Calculated properties

compound & space group & system & method & remark & result & measured \\
\hline
Al$_5$GaSb$_3$As$_3$ & Pm, #6 & - & DFT-PBEsol & - & enthalpy of formation -0.23 eV/atom & - \\
SnIrO$_4$(1 0 0) surface & Cmmm, #65 & slab thickness = 10.0 Å & DFT-PBE & - & work function 6.51 eV & - \\
Cd2HgS3 & I-4m2 & neutral Hg vacancy, under +1% of biaxial strain in the (001) plane, 30-atom cell & DFT-PBEsol & - & calculated largest energy gap near the Fermi level 0.661 eV; calculated E$_{gap}$ (HOMO-LUMO) 0.000 eV & - \\
alpha-Ga$_2$O$_3$ & R-3c, #167 & - & DFT-r2SCAN & - & calculated band gap 3.55 eV & band gap = 5.1 eV (α, corundum) \\
Fe2Co & Cmme & (110) surface, 4.6 Å film & DFT-PBE & - & surface energy per unit area 2.49 J/m2 & - \\
SnAl$_2$CdO$_6$ & P-3m1, #164 & neutral lithium interstitial, 30-atom supercell, referenced to the pure elements & DFT-r2SCAN & doubtful: it includes the strain energy of another functional's geometry & defect formation energy -2.20 eV & - \\
zinc-blende SnC(1 1 0) surface & - & 9.0 Å slab, dangling bonds saturated with H & DFT-PBE & - & conduction band minimum below the vacuum level 2.84 eV & - \\
FeB4 & Pnnm & (010) surface, 10.5 Å film & DFT-PBEsol & - & work function 5.85 eV & - \\
ZnCdSSe & P3m1, #156 & - & PET-OMat-S (machine-learned potential) & - & cell volume per atom 24.9 Å³ per atom & - \\
WZrC$_2$ & P-6m2, #187 & - & DFT-PBEsol & - & density of states N(E) averaged over approximately E$_F$ ± 0.2 eV 0.642 states/eV per atom; average v$_F$ 3.103 10⁵ m/s & - \\
Tc$_2$NbTa(1 1 0) surface & Fm-3m, #225 & slab thickness = 9.0 Å & LDA (VWN) & - & density of states N(E) averaged over approximately E$_F$ ± 0.2 eV 0.837 states/eV per atom & - \\
ZnCuO$_2$ & P-4m2, #115 & aluminum-on-zinc substitution, 1 of 8 replaced & DFT-r2SCAN & doubtful: it includes the strain energy of another functional's geometry & substitution energy -4.65 eV & - \\
In$_2$SeS & Cm, #8 & ultrathin sheet, 1L & optB88-vdW & - & conduction band minimum below the vacuum level 4.57 eV & - \\
pyrite-type MgF$_2$(0 0 1) surface & - & slab thickness = 7.5 Å & DFT-PBE & - & mean NN distance 1.961 Å; vertical distance between the film's topmost and bottommost nuclei 6.520 Å; minimum nearest-neighbour distance 1.904 Å & - \\
Pt2AgZn & Pmmm & neutral Zn vacancy, under +1% of biaxial strain in the (100) plane ({100} on the underlying tetragonal axes), 32-atom cell & DFT-PBEsol & - & average outward relaxation of the first-neighbor shell around the defect -0.033 Å; maximum change in position of a host atom 0.112 Å & - \\
Si$_2$CGe & R3m, #160 & - & DFT-r2SCAN & - & lattice parameter a 3.533 Å; cell parameter along the c axis 17.61 Å & - \\
Sb2AsClBr2 & Pmn21 & sheet, 1 layer & PBE+D3(BJ) & doubtful: the cell's symmetry or starting geometry may have kept it from a lower structure & energy of cleavage 0.37 J/m2 & - \\
rock-salt TiC & Fm-3m, #225 & boron-on-carbon substitution, 1 of 16 replaced & DFT-r2SCAN & - & lattice parameter a 4.344 Å; mean dopant-site bond length (CN = 6) 2.210 Å; lattice volume change on a per-atom basis 0.752 % & - \\
TiHf$_2$S$_6$ & - & neutral hafnium monovacancy in a sheet, 36 atoms/cell & DFT-PBEsol & - & work function 6.52 eV & - \\
ZrSiS & P4/nmm, #129 & - & DFT (LDA) & - & lattice parameter a 3.492 Å; cell parameter along the c axis 7.981 Å & a = 3.546, c = 8.055 Å (tetragonal layered) \\
Ag$_5$Na$_3$Se$_4$ & P-43m, #215 & - & LAK & - & enthalpy of formation -0.59 eV/atom & - \\
MoW$_2$(0 0 1) surface & I4/mmm, #139 & slab thickness = 14.2 Å & DFT-PBEsol & - & work function 4.20 eV & - \\
Ti$_5$C$_2$N$_3$ & C2/m, #12 & lead-on-titanium substitution (next to 4 C and 2 N), 1 of 15 replaced & DFT-PBE & - & density of states N(E) averaged over approximately E$_F$ ± 0.4 eV 0.372 states/eV per atom & - \\
WN(10-10) surface & P6$_3$/mmc, #194 & slab thickness = 4.9 Å & DFT-PBEsol & - & work function 4.94 eV & WN (phase not stated): work function = 5 eV \\
Fe2P-type Pt$_2$Ge & P-62m, #189 & - & DFT-PBE & - & density of states N(E) averaged over approximately E$_F$ ± 0.2 eV 0.241 states/eV per atom & - \\
Zn$_5$CdSe$_6$ & P3m1, #156 & - & r2SCAN+D4 & - & cell volume per atom 23.4 Å³ per atom & - \\
Sb$_2$InGaSe$_4$Te$_2$ & Cm, #8 & - & PBE+D3(BJ) & doubtful: the cell and its end members may not have kept one structure & enthalpy of mixing ΔH$_{mix}$ from the Cm end members SbGaSe$_2$Te and SbInSe$_2$Te -5.239 meV/atom & - \\
GeSi$_2$N$_4$ & Cc, #9 & - & DFT-PBE & doubtful & enthalpy of formation -0.65 eV/atom & - \\
chalcopyrite CdSiAs$_2$ & - & - & DFT-PBEsol & - & mass density 5.095 g/cm^3; mean NN distance 2.431 Å; lattice parameter a 5.876 Å; cell parameter along the c axis 10.96 Å; average nearest-neighbor distance around Cd (CN = 4) 2.624 Å & density = 5.12 g/cm³ (chalcopyrite, X-ray density, X-ray diffraction), a = 5.885, c = 10.881 Å (experimental value quoted from earlier work) \\
Yb$_2$SO & P4/mmm, #123 & - & DFT-PBE & doubtful & calculated band gap 0.00 eV & - \\
GaCuSe$_2$ & P3m1, #156 & aluminum-on-gallium substitution, 1 of 9 replaced & DFT-PBEsol & - & lattice parameter a 3.946 Å; cell parameter along the c axis 6.444 Å; mean dopant-site bond length (CN = 4) 2.452 Å; lattice volume change on a per-atom basis -0.079 % & - \\
TiZrSi$_2$(1 0 0) surface & Pmn2$_1$, #31 & slab thickness = 5.6 Å & DFT (LDA) & - & density of states N(E) averaged over approximately E$_F$ ± 0.2 eV 0.538 states/eV per atom & - \\